DFT results

hexagonal NbTaP2 (space group P-6m2, no. 187) / DFT-r2SCAN / energy of formation: -1.06 eV per atom
tetragonal VLuS4 (space group I41/amd, no. 141) / DFT-r2SCAN / density: 4.230 g/cm³ / mean distance to the nearest neighbour: 2.235 Å / lattice constant a: 8.794 Å / lattice constant c: 7.191 Å / mean distance from the S site to its first shell of neighbours: 2.130 Å
tetragonal InB3P4 (space group P-4m2, no. 115) / PET-OMAD-S (machine-learned potential) / volume: 14.3 Å³ per atom
rhombohedral KO3Br (space group R3m, no. 160), (0001) biaxial strain, ε = +1.2% / GLLB-SC / hole mass (harmonic mean over directions): 1.417 m_e
cubic Ir2GeSi (space group Fm-3m, no. 225) / DFT-PBEsol / mean Fermi velocity: 3.254 10⁵ m/s / spin polarisation near the Fermi level: -6.82 % / largest spin moment on one atom: 0.137 μB / Drude plasma energy (mean over directions): 6.877 eV / resistivity times mean free path, ρλ (mean over directions): 6.074 10⁻¹⁶ Ω m²
cubic PtK2 (space group Fm-3m, no. 225) / DFT-PBEsol / volume: 34.6 Å³ per atom
tetragonal Ti3Co (space group P4/mmm, no. 123) / DFT-PBEsol / net moment: 0.06 μB per atom
fergusonite YNbO4 (space group C2/c) / DFT-PBEsol / volume: 12.1 Å³ per atom [experimental value: volume = 12.22 Å³/atom (diffraction)]
cubic W3Mo (space group Fm-3m, no. 225) / DFT-PBE / calculated band gap: 0.00 eV
cubic RhNaK2F6 (space group Fm-3m, no. 225) / CHGNet 0.3.0 (machine-learned potential) / longitudinal speed of sound in a polycrystal: 4.225 km/s / transverse speed of sound in a polycrystal: 2.060 km/s / elastic Debye temperature: 277.0 K
cubic ZnTe, (001) biaxial strain, ε = -0.8% / SevenNet-l3i5 (machine-learned potential) / volume: 29.4 Å³ per atom [experimental value: unstrained ZnTe (F-43m): volume = 28.08 Å³/atom (diffraction)]
2H-AlN / DFT-PBEsol / transverse speed of sound in a polycrystal: 6.061 km/s / elastic Debye temperature: 915.8 K [experimental value: transverse speed of sound = 6333 m/s, or 6.333 km/s (wurtzite), Debye temperature = 1150 K (wurtzite)]